Computed values

- tetragonal BaCa3F4Cl4 (I4mm): DFT (PBE) cell volume per atom 19.6 Å³/atom
- orthorhombic HfTiZr3N5 (Imm2): revPBE cell volume per atom 11.8 Å³/atom
- AlInN2 (Cm): DFT (PBE) cell volume per atom 13.0 Å³/atom
- tetragonal ordered Hf0.5Zr0.5O2 (P-4m2): SevenNet-0 (machine-learned potential) cell volume per atom 11.5 Å³/atom
- monoclinic ZrSnSSe3 (Cm): PET-MAD-S 1.6+D3(BJ) (machine-learned potential) cell volume per atom 25.4 Å³/atom
- MnS2 (Pa-3): MACE-MPA-0 (machine-learned potential) cell volume per atom 13.7 Å³/atom
- GaAl2PSb2 (P3m1): PET-OMat-S+D3(BJ) (machine-learned potential) cell volume per atom 25.8 Å³/atom
- rhombohedral Cd4SSeTe2 (R3m): PET-OMat-S (machine-learned potential) cell volume per atom 32.0 Å³/atom
- triclinic Ge2TiSiN4O2 (P1): DFT (PBEsol) cell volume per atom 14.0 Å³/atom
- rhombohedral Tl2O (R-3m): rVV10 cell volume per atom 23.9 Å³/atom; vs experimental value: volume 22.51 Å³/atom (diffraction)
- orthorhombic Al2Ga2P3As (Amm2): GFN1-xTB (tight binding) cell volume per atom 22.0 Å³/atom
- cubic ordered AlSb0.75As0.25 (P-43m): DFT (PBEsol) cell volume per atom 27.6 Å³/atom